First-principles data

| Compound | Space group | System | Functional | Remark | Result | measured |
|---|---|---|---|---|---|---|
| ordered Pd2Ge0.5Si0.5 | P-6m2, no. 187 | constrained to the Ru4GeSi lattice | DFT (PBE) | - | density of states within about 0.2 eV of the Fermi level 0.435 states/eV per atom | - |
| AuI | P42/ncm | - | PBE+D3(BJ) | - | lowest optical phonon at the zone centre (negative if imaginary) 18.63 cm⁻¹; mean electronic relative permittivity 7.611; long-wavelength refractive index (mean over directions) 2.759 | - |
| Al4AuCu | I422, no. 97 | ε_[001] = +2%, uniaxial | PW91 | - | density of states within about 0.2 eV of the Fermi level 0.350 states/eV per atom | - |
| MgCdZn2S4 | Pm | - | PET-OMAD-S+D3(BJ) (machine-learned potential) | - | formation energy -0.95 eV per atom | - |
| Cu2Ir2NiRu3 | C222, no. 21 | - | PET-OMat-S (machine-learned potential) | - | bulk modulus 241 GPa | - |
| O3W | P-42_1m, no. 113 | - | DFT (PBE) | - | calculated band gap 1.18 eV | O3W (P21/c): band gap 2.7 eV |
| L12 Pt3Ag | Pm-3m | +1% biaxial strain in the (110) plane | DFT (PBEsol) | - | density of states within about 0.2 eV of the Fermi level 0.891 states/eV per atom; energy relative to the unstrained cell 3.406 meV/atom; mean in-plane stress, positive in tension 3.545 GPa | - |
| Ag2Cu2Al | Immm | -1.2% biaxial strain in the (100) plane | DFT (PBE) | - | volume 14.8 Å³ per atom | - |
| VHfCN | R3m | - | MACE-MPA-0 (machine-learned potential) | - | bulk modulus 245 GPa | - |
| ordered Ta0.5Nb0.5P4 | P4/mmm, no. 123 | - | DFT-LDA | - | density of states within about 0.2 eV of the Fermi level 0.346 states/eV per atom | - |
| hcp Hf | - | ε_[11-20] = -1%, uniaxial | r2SCAN meta-GGA | - | volume 22.1 Å³ per atom | unstrained Hf (P63/mmc): volume 22.38 Å³/atom (diffraction) |
| ordered CoNiGe0.5Si1.5 | Pm, no. 6 | biaxial ε∥ = -4.5%, (100) plane | MACE-MPA-0 (machine-learned potential) | - | energy relative to the unstrained cell 42.16 meV/atom; mean in-plane stress, positive in tension -12.43 GPa | - |
| Cu | - | - | PBE+SOC | - | elastic constant C44 86.42 GPa; Poisson's ratio (Hill average) 0.335; longitudinal speed of sound in a polycrystal 4.954 km/s; transverse speed of sound in a polycrystal 2.469 km/s; elastic Debye temperature 361.9 K | C44 75.7 GPa (single crystal, 298 K), Poisson's ratio 0.35 (annealed), longitudinal speed of sound 5 km/s (298 K), transverse speed of sound 2270 m/s (298 K, rolled), Debye temperature 310 K (fcc, 298 K) |
| CoMoSi | F-43m, no. 216 | - | DFT-LDA | - | volume 13.5 Å³ per atom | - |
| rocksalt NZr | - | ε_[001] = +0.75%, uniaxial | DFT (PBEsol) | - | density 7.361 g/cm³; mean distance to the nearest neighbour 2.275 Å; shortest distance from N to its first shell of neighbours 2.275 Å; longest distance from N to its first shell of neighbours 2.294 Å; mean transverse strain -0.118 % | unstrained NZr (NaCl type, Fm-3m): density 7.349 g/cm³ (X-ray density) |
| Hf2N4RuSi | Pmmm, no. 47 | - | SCAN | - | density of states within about 0.2 eV of the Fermi level 0.179 states/eV per atom; spin polarisation near the Fermi level 44.77 %; largest spin moment on one atom 1.252 μB | - |
| LiOSeY | P3m1, no. 156 | - | DFT (PBE) | - | static dielectric constant 12.3 | - |
| MgTe4Y2 | P-6m2, no. 187 | biaxial ε∥ = +1%, (0001) plane | DFT (PBE) | - | lattice constant a 5.274 Å; lattice constant c 12.03 Å; density 4.085 g/cm³; mean distance to the nearest neighbour 2.884 Å; shortest distance from Mg to its first shell of neighbours 2.886 Å; longest distance from Mg to its first shell of neighbours 3.045 Å | - |
| HfO4Si | Cmmm, no. 65 | - | DFT (PBE) | - | density 7.232 g/cm³; mean distance to the nearest neighbour 1.862 Å; lattice constant a 6.371 Å; lattice constant b 6.563 Å; lattice constant c 2.971 Å; mean distance from the Si site to its 6 nearest neighbours 1.855 Å | HfO4Si (hafnon, zircon type, I41/amd): density 6.976 g/cm³ (from X-ray cell) |
| ordered Cd2PbS1.5Se1.5 | P3m1, no. 156 | - | DFT (PBEsol) | - | hole mass (harmonic mean over directions) 1.069 m_e | - |
| ZrNbMo2N4 | P2/m | +1.5% biaxial strain in the (001) plane, other dimensions held | rev-vdW-DF2 | - | calculated band gap 0.00 eV | - |
| SiTeTi | - | isolated sheet, constrained to the ZrSiTe lattice | DFT (PBEsol) | - | work function 4.86 eV | - |
| ordered GaTe0.5Se0.5 | P-6m2, no. 187 | under an applied pressure of 1 GPa | DFT-LDA | doubtful: the gap is so narrow that the bands may be crossed or inverted | calculated band gap 0.05 eV | GaTe0.5Se0.5 (alloy, monoclinic, C2/m): band gap 1.8 eV (nanostructure, photoluminescence) |
| AlB3N4 | P-6m2, no. 187 | - | PET-OMat-S+D3(BJ) (machine-learned potential) | - | volume 11.2 Å³ per atom | - |
| HfGeO4 | I-4m2 | - | GW (G0W0 from PBE) | - | calculated band gap 4.44 eV | - |
| NiSe | - | sheet, +2% biaxial strain in its plane | DFT (PBE) | - | density of states within about 0.2 eV of the Fermi level 1.181 states/eV per atom | - |
| AlAs6Ga5 | C222, no. 21 | - | DFT (PBEsol) | doubtful: it includes the strain energy of another functional's geometry | formation energy -0.31 eV per atom | - |
| CdHg2Te3 | Imm2 | -1% biaxial strain in the (010) plane | DFT (PBEsol) | - | volume 34.1 Å³ per atom | - |
| C2Ge2PbZr3 | Cmm2, no. 35 | - | DFT (PBE) | - | calculated band gap 0.00 eV | - |
| Fe2LuO4 | C2/m, no. 12 | +2% biaxial strain parallel to (001), zero out-of-plane strain | DFT (PBE) | - | net magnetic moment 0.00 μB per atom | unstrained Fe2LuO4 (charge-ordered layered rhombohedral-derived, R-3m): saturation moment per atom 0.4143 μB (magnetisation) |
| BaCd2O8V2 | R-3, no. 148 | - | r2SCAN meta-GGA | - | net magnetic moment 0.00 μB per atom | - |
| C3Ge2PbSi4 | P3m1, no. 156 | constrained to the SnSi4C3Ge2 lattice | DFT (PBEsol) | - | density of states within about 0.2 eV of the Fermi level 0.199 states/eV per atom | - |